Simulation summary

Crystal; Case; Functional; Average volume per atom [Å³ per atom]; lab value
rhombohedral WS2; -1% strain applied along the [0001] axis; r2SCAN+D3(BJ); 17.8; unstrained WS2 (R3m): volume = 17.74 Å³/atom (diffraction)